[PBEsol] rock salt NaF (Fm-3m, cubic): shear modulus (Hill average) = 32.22 GPa, Young's modulus (Hill average) = 79.57 GPa, elastic constant C11 = 105.8 GPa, elastic constant C12 = 22.15 GPa, elastic constant C44 = 27.03 GPa, highest zone-centre vibration of the computed cell = 285.1 cm⁻¹ [experiment: shear modulus 31 GPa (rocksalt), Young's modulus 79.01 GPa (single crystal), C11 93.3 GPa (300 K, ultrasonic pulse-echo), C12 24.59 GPa (single crystal, 300 K), C44 28.1 GPa (295 K)]